First-principles data

Crystal & Symmetry & System & Method & Remark & Result & measured \\
\hline
galena (PbS) & No. 225 & - & GGA-PBE & - & volume 27.0 Å³/atom & volume 25.86 Å³/atom (120 K, diffraction) \\
Mg2SnGeO6 & R3 & -0.5% biaxial strain in the (0001) plane & GGA-PBE & - & volume 10.8 Å³/atom & - \\
L10 NiFe & No. 123 & +2% biaxial strain in the (001) plane & EAM (force field) & - & strain-induced change in total energy 3.481 meV per atom; average in-plane stress (tensile positive) 2.429 GPa & - \\
LaGe3 & Pm-3m & - & GGA-PBEsol & - & volume 21.0 Å³/atom & - \\
Ca2CdGe & Fmmm & +2% uniaxial strain along [001] & GGA-PBE & - & volume 26.1 Å³/atom & - \\
ScAl3N4 & No. 221 & - & GGA-PBE & without LO-TO splitting & highest-frequency Γ mode without LO–TO splitting 687 1/cm & - \\
Mg2SnTiO6 & No. 123 & - & GGA-PBEsol & - & formation energy -2.06 eV/atom & - \\
RuCuAl2 & No. 123 & - & DFT-LDA & - & lowest zone-center optical phonon frequency (negative if imaginary) 145.3 1/cm & - \\
AlPTe4 & No. 23 & - & r2SCAN+D3(BJ) & - & volume 34.2 Å³/atom & - \\
MoOS & No. 216 & - & HSE & - & magnetic moment per atom 0.67 μB per atom & - \\
RuIrGa2 & No. 123 & - & GGA-PBEsol & doubtful: it includes the strain energy of another functional's geometry & formation energy -0.39 eV/atom & - \\
1T-PtSe2 & P-3m1 & at 0.5 GPa & PBE+D3(BJ) & - & volume 19.6 Å³/atom & PtSe2 (P-3m1) at ambient pressure: volume 20.18 Å³/atom (diffraction) \\
Nb2Se3S & - & sheet, +2.25% biaxial strain in its plane & PET-MAD-S 1.6 (machine-learned potential) & - & strain-induced change in total energy 11.75 meV per atom; mean in-plane 2D stress (positive = tensile) 2.345 N/m & - \\
hexagonal ZnS & - & -3% uniaxial strain along [11-20], other dimensions held & GGA-PBEsol & - & strain-induced change in total energy 7.564 meV per atom; uniaxial stress (+ tensile, − compressive) -4.022 GPa & - \\
Hf2ZrTiO8 & Pmm2 & - & GGA-PBE & - & distance from Hf to its farthest first-shell neighbor 2.152 Å & - \\
Al4TeSeS2 & No. 156 & +1.5% uniaxial strain along [1-100], other dimensions held & HSE06+D3(BJ) & - & computed Eg (direct) 1.828 eV & - \\
HfLiTeSe & No. 160 & at 8 GPa & GGA-PBE & - & volume 19.9 Å³/atom & - \\
BaAg2S2 & No. 164 & - & DFT-LDA & - & G_Hill 22.21 GPa; polycrystalline Young's modulus (Hill) 60.75 GPa; C11 117.3 GPa; C12 54.97 GPa; C13 55.33 GPa & - \\
ZrCd3 & No. 221 & - & PET-MAD-S 1.6 (machine-learned potential) & - & G_Hill 21.41 GPa; polycrystalline Young's modulus (Hill) 58.39 GPa; C11 78.90 GPa; C12 67.86 GPa; C44 48.05 GPa; Poisson's ratio (Voigt–Reuss–Hill average) 0.364 & - \\
perovskite CsCdF3 & - & - & GGA-PBE & - & cell length a 4.561 Å; ρ 5.290 g/cm³; average nearest-neighbor distance ⟨dNN⟩ 2.470 Å & a = 4.47 Å, density 5.639 g/cm³ (perovskite (cubic), 298 K, X-ray) \\
Gd2SiMoO8 & No. 82 & +1.5% biaxial strain in the (001) plane & CHGNet 0.3.0 (machine-learned potential) & - & volume 12.6 Å³/atom & - \\
Cr2SeTe & No. 38 & -1.5% biaxial strain in the (100) plane & MACE-MPA-0 (machine-learned potential) & - & volume 21.0 Å³/atom & - \\
YIn2AlO6 & No. 146 & +0.8% uniaxial strain along [0001] & r²SCAN & - & cell length a 5.377 Å; lattice parameter c 14.49 Å; ρ 6.060 g/cm³; average nearest-neighbor distance ⟨dNN⟩ 2.010 Å; shortest center-to-vertex distance in the In coordination polyhedron 2.110 Å; distance from In to its farthest first-shell neighbor 2.304 Å & - \\
SiGe5N8 & Pm & +1.5% shear strain between [010] and [001] & HSE06@PBE & - & computed Eg (direct) 4.031 eV & - \\
GaAlO3 & No. 155 & R32 order with 88% unlike pairs & GGA-PBEsol & - & formation energy -2.54 eV/atom & - \\
TiZrGeSi3 & No. 21 & - & r2SCAN+rVV10 & doubtful: it includes the strain energy of another functional's geometry & formation energy -0.49 eV/atom & - \\
Y3Sc2GaN6 & No. 8 & - & PET-MAD-S 1.6 (machine-learned potential) & without LO-TO splitting & highest-frequency Γ mode without LO–TO splitting 637 1/cm & - \\
ZnHgSSe & No. 156 & at 1 GPa & r²SCAN & - & cell length a 4.063 Å; lattice parameter c 6.710 Å; ρ 6.526 g/cm³; average nearest-neighbor distance ⟨dNN⟩ 2.410 Å; shortest center-to-vertex distance in the Hg coordination polyhedron 2.548 Å; distance from Hg to its farthest first-shell neighbor 2.627 Å & - \\
H4FeO2Cl2 & C2/m & - & GGA-PBE & - & magnetic moment per atom 0.44 μB per atom & saturation moment per atom 0.4722 μB (in a saturating field, 4 K, static-field magnetization) \\
MgMnOSe & No. 6 & on the lattice of MgMnOS & GGA-PBE & - & magnetic moment per atom 0.00 μB per atom & - \\
ScIn3N4 & No. 8 & +0.8% biaxial strain in the (001) plane & GGA-PBEsol & - & volume 15.3 Å³/atom & - \\
Si2GeSn & No. 115 & +2% biaxial strain in the (001) plane & PET-MAD-S 1.6 (machine-learned potential) & - & strain-induced change in total energy 6.056 meV per atom; average in-plane stress (tensile positive) 1.957 GPa & - \\